compound; space group; system; theory; remark; result; experiment
tetragonal Pd₇Co; I4/mmm; -; GGA-PBEsol; -; "density of states within about 0.2 eV of the Fermi level 1.461 states/eV per atom; spin polarisation near the Fermi level -46.73 %; largest spin moment on one atom 2.115 μB; magnetocrystalline anisotropy (positive for an easy axis) -0.011 meV/atom; magnetocrystalline anisotropy per volume (positive for an easy axis) -0.127 MJ/m³; orbital moment of the most magnetic element 0.123 μB"; -
triclinic C₄H₅NO₄Te; P-1; -; HSE06+D3(BJ); doubtful: it relaxed to a cell whose proportions differ from the given one's by over 8%; "calculated smallest direct gap 3.348 eV; hole mass (harmonic mean over directions) 4.414 m_e"; -
trigonal Ni₂Mo₃Nb₄; P-3m1; on the lattice of Nb4Mo3Ru2; GGA-PBEsol; -; calculated band gap 0.00 eV; -
hexagonal Xe; P6₃/mmc; at 3 GPa; HSEsol; -; "calculated smallest direct gap 7.386 eV; hole mass (harmonic mean over directions) 0.964 m_e"; Xe (Fm-3m) at ambient pressure: band gap 9.29 eV
trigonal Sc₃As₂Se; P-3m1; -; WC; -; density of states within about 0.2 eV of the Fermi level 0.297 states/eV per atom; -
orthorhombic Ir₃FeHf₂; Cmmm; -; GGA-PBEsol; -; "longitudinal speed of sound in a polycrystal 4.473 km/s; transverse speed of sound in a polycrystal 2.288 km/s; elastic Debye temperature 307.0 K"; -
stannite-type SnHgCu₂Se₄; -; +1% biaxial strain in the (001) plane; GGA-PBEsol; -; "reflectance at 589 nm 30.12 %; refractive index at 589 nm 2.860; extinction coefficient at 589 nm 1.213; refractive index at 193 nm 1.860; extinction coefficient at 193 nm 1.968"; -
monoclinic BiNa₅O₅; C2/m; -; r²SCAN; -; volume 13.7 Å³ per atom; -
Na5InF8; I-4; -; WC; -; electron effective mass 0.60 electron masses; -
triclinic C₁₄H₁₄N₄Se₆; P-1; -; N12; -; density of states within about 0.4 eV of the Fermi level 0.139 states/eV per atom; -
tetragonal Ag₆CaGe₂; P4/mmm; +2% biaxial strain in the (001) plane; rev-vdW-DF2; -; density of states within about 0.2 eV of the Fermi level 0.279 states/eV per atom; -
Ni3Zn3Ga2; Pmmm; -; MACE-MPA-0 (machine-learned potential); -; volume 12.8 Å³ per atom; -
monoclinic CuSnBaSe₃; P2₁/m; -; MACE-MPA-0 (machine-learned potential); -; bulk modulus 32 GPa; -
orthorhombic Sn₂Si₄C₃Ge₃; Pmm2; +2% biaxial strain in the (010) plane; GGA-PBEsol; -; volume 17.6 Å³ per atom; -
LaNiO6I; P312; -; PBEsol+SOC; -; magnetic moment 0.22 μB per atom; -
triclinic AlBrI₂; P-1; at 4 GPa; rev-vdW-DF2; -; calculated smallest direct gap 2.403 eV; -
trigonal Al₄P₂AsSb; P3m1; -; GGA-PBEsol; -; "hole mass (harmonic mean over directions) 0.277 m_e; shear modulus (Hill average) 36.89 GPa; Young's modulus (Hill average) 94.51 GPa; elastic constant C11 126.4 GPa; elastic constant C12 48.97 GPa"; -
orthorhombic GaCo₆Fe₅; Cmmm; -; GGA-PBEsol; without LO-TO splitting; highest zone-center phonon 301 cm⁻¹; -
Zr5Pt4Au; P4/mmm; -; LDA; -; calculated band gap 0.00 eV; -
trigonal Co₈TiNb₂Ta; P3m1; -; GGA-PBEsol; -; "transverse speed of sound in a polycrystal 3.200 km/s; elastic Debye temperature 464.1 K"; -
monoclinic SnSi₃C₂Ge₂; Cm; at 1.5 GPa; MACE-MPA-0 (machine-learned potential); -; volume 15.9 Å³ per atom; -
orthorhombic PtSr₂O₄; Cmmm; -; r²SCAN; without LO-TO splitting; highest zone-center phonon 529 cm⁻¹; -
monoclinic ZnSn₂PbSe₄; P2/m; -; PET-OMat-S (machine-learned potential); -; formation energy -0.41 eV per atom; -
trigonal Hf₂SSe₃; P3m1; -1% biaxial strain in the (0001) plane; PET-OMat-S+D3(BJ) (machine-learned potential); -; "energy relative to the unstrained cell 2.081 meV/atom; mean in-plane stress, positive in tension -1.436 GPa"; -
Rb2ZnGeSe4; P4/nbm; -; r²SCAN; -; formation energy -0.95 eV per atom; -
LiNbO3-type MgTiO3; R3c; +0.75% uniaxial strain along [1-100]; HSE; -; calculated band gap 5.16 eV; unstrained MgTiO3 (R-3): band gap 3.7 eV (298 K)
Tl2SeCl4Br2; I4/mmm; +3% biaxial strain in the (001) plane; GGA-PBEsol; -; volume 27.8 Å³ per atom; -
CsAgO2; Pmmm; -; HSE; -; calculated band gap 2.19 eV; -
cubic Co₇Rh; Fm-3m; +1.5% biaxial strain in the (001) plane; GGA-PBEsol; -; calculated band gap 0.00 eV; -
trigonal Zn₅Hg₃S₆Te₂; P3m1; -1% uniaxial strain along [0001]; HSE; -; "calculated smallest direct gap 0.684 eV; energy relative to the unstrained cell 0.695 meV/atom; uniaxial stress, positive in tension -0.913 GPa"; -
Lu2SeO5; Aem2; -; GGA-PBEsol; -; calculated smallest direct gap 2.993 eV; -
triclinic VNb₃O₁₀; P1; +0.8% biaxial strain in the (001) plane; r²SCAN; -; volume 11.7 Å³ per atom; -